Calculated properties

Compound & Symmetry & System & Theory & Remark & Result & expt. \\
\hline
ordered In$_{0.5}$Ga$_{0.5}$Sb & P3m1, #156 & under 1.5 GPa pressure & DFT (PBEsol) & without LO-TO splitting & ω$_{max}$(Γ) 214 cm^-1 & - \\
PtNiGe & I$\bar{4}$m2, #119 & - & DFT (PBE) & - & a-axis length 3.869 Å; unit-cell parameter c 6.206 Å; calculated density 11.67 g cm⁻³; mean nearest-neighbour (NN) spacing 2.480 Å; shortest bond length from Ge to its first coordination sphere 2.480 Å; longest Ge–X distance (X = first-shell neighbor) 2.480 Å & - \\
Mg$_{2}$CuO$_{3}$ & Immm, #71 & [010] axis strained uniaxially by +1.6% & DFT (PBE) & - & longest Mg–X distance (X = first-shell neighbor) 2.156 Å; mean transverse strain ε$_{trans}$ -0.509 % & - \\
FePTe3 & - & sheet, +2% uniaxial strain in its plane, at right angles to a shortest lattice vector & DFT-LDA & doubtful & electron work function 4.94 eV & - \\
MnAlSn & P4/nmm & - & DFT (PBE) & - & computed bandgap 0.00 eV & - \\
Ti2W3Cu & C2 & at 12 GPa & DFT-LDA & - & cell volume per atom 14.2 A^3/atom & - \\
ordered Mg$_{0.75}$Zn$_{0.25}$O & Pm$\bar{3}$m, #221 & ε$_{biax}$ = -1.6% in the (001) plane & DFT-LDA & - & computed bandgap 2.16 eV & - \\
K$_{2}$ZrWO$_{6}$ & P4/mmm, #123 & sheared by +4.5% between the [110] and [001] axes & r2SCAN meta-GGA & - & DOS within ~0.2 eV of E$_{F}$ 0.088 states/eV per atom; energy relative to the unstrained structure 6.819 meV atom⁻¹; stress in shear 3.639 GPa & - \\
Ge4S7Se & R3m & - & MACE-MPA-0 (machine-learned potential) & - & cell volume per atom 20.3 A^3/atom & - \\
Cd$_{6}$Se$_{5}$Te & Cm, #8 & - & DFT (PBEsol) & - & computed minimum direct band gap 0.309 eV & - \\
high quartz (silica) & - & [0001] axis strained uniaxially by -0.5% & vdW-DF2 & - & cell volume per atom 14.3 A^3/atom & unstrained SiO2 (P6222): volume 13.23 Å³/atom (diffraction) \\
Ru$_{3}$WO$_{8}$ & R$\bar{3}$, #148 & - & rSCAN & - & DOS within ~0.4 eV of E$_{F}$ 0.583 states/eV per atom & - \\
KY$_{3}$S$_{3}$TeSe & P$\bar{6}$, #174 & - & r2SCAN meta-GGA & - & computed minimum direct band gap 1.385 eV & - \\
MgCd$_{2}$ZnS$_{4}$ & P3m1, #156 & +1.6% strain along the [11$\bar{2}$0] axis, no transverse cell relaxation & DFT-LDA & - & electron band mass 0.14 m0 & - \\
PbRuO$_{3}$ & Pm$\bar{3}$m, #221 & - & DFT (PBEsol) & - & DOS within ~0.2 eV of E$_{F}$ 0.644 states/eV per atom; spin polarization P close to the Fermi level -0.87 %; largest local magnetic moment (spin contribution) 0.646 Bohr magnetons & - \\
NiAgSn$_{2}$Al$_{2}$ & P$\bar{6}$m2, #187 & - & DFT (PBEsol) & - & DOS within ~0.2 eV of E$_{F}$ 0.371 states/eV per atom & - \\
Ge3Si & P-4m2 & - & DFT (PBE) & - & computed bandgap 0.17 eV & - \\
InAl$_{3}$P$_{2}$As$_{2}$ & Pmm2, #25 & same cell size and shape as GaAl$_{3}$P$_{2}$As$_{2}$ & DFT (PBE) & - & computed minimum direct band gap 1.335 eV & - \\
Zr$_{2}$TiC$_{3}$ & Immm, #71 & - & DFT (PBE) & - & DOS within ~0.2 eV of E$_{F}$ 0.153 states/eV per atom & - \\
CFTSe & I$\bar{4}$2m, #121 & ε$_{biax}$ = +1% in the (001) plane & DFT (PBEsol) & - & DOS within ~0.4 eV of E$_{F}$ 0.411 states/eV per atom; largest local magnetic moment (spin contribution) 2.919 Bohr magnetons; energy relative to the unstrained structure 0.969 meV atom⁻¹; mean in-plane stress (negative in compression) 0.677 GPa & - \\
HAlO2 & Pmn21 & - & WC & without LO-TO splitting & ω$_{max}$(Γ) 1692 cm^-1 & HAlO2 (boehmite, orthorhombic, Cmc21): highest zone-centre phonon 3290 cm⁻¹ (powder, 300 K, FTIR) \\
WMo$_{2}$VSe$_{8}$ & Pm, #6 & - & r²SCAN+D3(BJ) & - & computed bandgap 0.00 eV & - \\
indium monosulfide & R3m, #160 & - & PET-OMat-S+D3(BJ) (machine-learned potential) & - & VRH shear modulus G 17.60 GPa; isotropic Young's modulus in the Voigt–Reuss–Hill (VRH) scheme 43.90 GPa; elastic constant C$_{11}$ 73.29 GPa; elastic constant C$_{12}$ 19.04 GPa; elastic constant C$_{13}$ 12.21 GPa; elastic constant C$_{33}$ 40.02 GPa & - \\
BaPbTi$_{2}$O$_{6}$ & Amm2, #38 & - & DFT (PBEsol) & - & formation energy -2.82 eV atom⁻¹ & - \\
NaVPO$_{5}$ & C2/c, #15 & ferromagnetic order & DFT (PBEsol) & - & cell volume per atom 10.9 A^3/atom & NaVPO5 (P21/c): volume 11.10 Å³/atom (293 K, diffraction) \\
PbHgSe$_{2}$ & - & 2D sheet & PBEsol+D3 & - & computed bandgap 0.68 eV & - \\
VNbO$_{4}$ & Cmmm, #65 & - & AM05 & - & DOS within ~0.2 eV of E$_{F}$ 0.577 states/eV per atom; spin polarization P close to the Fermi level 83.48 %; largest local magnetic moment (spin contribution) 1.523 Bohr magnetons & - \\
zinc-blende germanium carbide & F$\bar{4}$3m, #216 & - & DFT (PBEsol) & doubtful: it includes the strain energy of another functional's geometry & ΔE (vs. Cm phase) -304.9 meV atom⁻¹ & - \\
WSTe & - & 2D sheet, -1% in-plane biaxial strain & DFT (PBEsol) & doubtful & ionization potential (IP) 4.39 eV & - \\
α-cristobalite germania & - & ε$_{biax}$ = +1.2% in the (001) plane & DFT (PBEsol) & - & lowest zone-center optical phonon frequency (negative if imaginary) 64.90 cm^-1 & - \\
CoZnTe2 & P-3m1 & -0.75% uniaxial strain along [11-20] & PET-OMat-S (machine-learned potential) & - & cell volume per atom 20.5 A^3/atom & - \\
ordered In$_{0.5}$Al$_{0.5}$As & P3m1, #156 & - & DFT (PBEsol) & - & cell volume per atom 25.4 A^3/atom & - \\